Computed values

Pt2Al3 (P-3m1), (0001) surface, 15.7 Å film; optB86b-vdW; vacuum work function 4.33 eV
ordered In0.4Ga0.6As (No. 22), Sn_Ga (site 1 of 2), site fraction 1/9; PW91; calculated gap between the highest occupied and lowest unoccupied levels 0.000 eV
wurtzite SiGe (P63mc); HSE03; calculated bandgap energy 0.78 eV [measured: Si0.5Ge0.5 (alloy, amorphous): optical gap 1.43 eV (film, hydrogenated a-Si,Ge:H, about 50 at.% Ge, magnetron sputtered, Tauc plot)]
cadmium selenite (CdSeO3) (No. 62), N_O (1-fold site), 4.17% N-doped; PBE+D3; total magnetization of the cell 1 Bohr magnetons; maximum local spin moment 0.461 Bohr magnetons
WPtS3Te (No. 156), neutral Pt_i, supercell of 24 atoms; r2SCAN+rVV10; density of electronic states g(E) within roughly 0.4 eV on either side of the Fermi level 0.383 states/eV per atom
BaPbS2 (No. 166); PBE; electron effective mass m* 0.28 m_e
ZrGa2-type TiAl2; PBE; density of electronic states g(E) within roughly 0.2 eV on either side of the Fermi level 0.425 states/eV per atom
Ba2SrSi6 (C2/m), (010) surface, 6.0 Å film; PBEsol; calculated bandgap energy 0.00 eV
K4HgP2 (R-3m), Rb substituting for K (10-fold site), 1 in 16; r²SCAN; a 5.666 Å; lattice constant c 27.25 Å; average bond length at the dopant site (10 nearest neighbors) 3.696 Å; volume change per atom 0.846 %
TiSeTe (P3m1), sheet, 2 layers; PBE+rVV10L; calculated bandgap energy 0.00 eV
MoRu (No. 187), (11-20) surface plane, 9.6 Å slab; rVV10; calculated bandgap energy 0.00 eV [measured: bulk Mo0.5Ru0.5 (alloy): band gap 0 eV (a metal, no gap)]
ordered CaSe0.5Te0.5 (No. 160), (11-20) surface plane, 7.1 Å slab; PBEsol; ionization energy 4.93 eV
In3Ga2AlN6 (No. 156), neutral v_In (site 1 of 3), supercell of 36 atoms; PBEsol; total magnetization of the cell 2.902 Bohr magnetons; maximum local spin moment 0.488 Bohr magnetons
ordered PtSe0.25S1.75 (No. 156), two-dimensional structure, 1-layer slab; r2SCAN+D3(BJ) (remark: doubtful); conduction band minimum below the vacuum level 4.67 eV
tetragonal lanthanum vanadate (No. 141), (110) surface plane, 5.3 Å slab; r²SCAN; specific surface energy 0.74 J m-2
rutile SnO2 (P42/mnm), (100) surface, 7.2 Å film; HSE06; calculated bandgap energy 3.03 eV [measured: bulk SnO2 (rutile, P42/mnm): band gap 3.5 eV]
ThCd3 (No. 194), (0001) surface plane, 9.8 Å slab; PBEsol; vacuum work function 3.59 eV
Bi2SSeTe (No. 160), two-dimensional structure, 2 layers thick; PBE+D3(BJ); ⟨dNN⟩ 2.941 Å; height difference Δz between the highest and lowest atoms 16.55 Å; average interlayer distance d 9.609 Å
ordered Sc0.8Al0.1In0.1N (No. 10); LDA; vt (polycrystal) 5.654 km/s; elastic-constant Debye temperature TD 842.5 K
SnSi3O8 (Cmmm), neutral O vacancy (next to 1 O, 2 Si and 1 Sn), 24-atom cell, from the pure elements; vdW-DF-C09; E_form 3.76 eV
iridium (Ir), (110) surface plane, 5.5 Å slab; SevenNet-0 (machine-learned potential); specific surface energy 2.85 J m-2
ordered Si0.5Ge0.25Sn0.25 (No. 156), (11-20) surface plane, 4.1-Å-thick slab passivated with hydrogen; r²SCAN; ionization energy 5.63 eV
TiVTe4, Sb substituting for Te (next to 1 Ti and 2 V) in a sheet, 1 in 24; r²SCAN; vacuum work function 4.91 eV
TaNbP2 (Pmm2); r²SCAN; density of electronic states g(E) within roughly 0.2 eV on either side of the Fermi level 0.095 states/eV per atom
W2MoC3 (Cm); SevenNet-l3i5 (machine-learned potential); ΔEf -0.21 eV per atom
TaW2N3 (P-6m2); PET-OMAD-S (machine-learned potential); G_Hill 136.4 GPa; VRH-averaged elastic modulus E 361.7 GPa; C11 548.6 GPa; C12 204.7 GPa; C13 251.4 GPa; C33 605.8 GPa
CdHgZnTe3 (No. 8), (010) surface plane, 9.2 Å slab; PBE; calculated bandgap energy 1.11 eV
molybdenum diselenide (MoSe2) (No. 11), two-dimensional structure, 2 layers thick; PBE+D3(BJ); vacuum work function 5.05 eV [measured: MoSe2 (hexagonal monolayer, P63/mmc): work function 4.35 eV (monolayer, film, 300 K, UPS)]
zabuyelite (lithium carbonate), (001) surface plane, 11.5 Å slab; r²SCAN; calculated bandgap energy 5.75 eV [measured: bulk Li2CO3 (C2/c): optical gap 7.5 eV (roughly, between 7.1 and 7.6 eV by the onset's assumed shape, at 295 K, by reflection electron energy loss spectroscopy)]
ordered SnGeTe1.5S1.5 (No. 4); optB88-vdW (remark: doubtful: it includes the strain energy of another functional's geometry); ΔEf -0.30 eV per atom
Fe2CoAl (No. 123), (110) surface plane, 5.7 Å slab; PBE; magnetization M 1.58 μB/atom
TaAsO5 (No. 62), neutral v_O (site 4 of 4), supercell of 28 atoms; HSE06@PBE; calculated largest energy gap near the Fermi level 4.550 eV; calculated gap between the highest occupied and lowest unoccupied levels 4.550 eV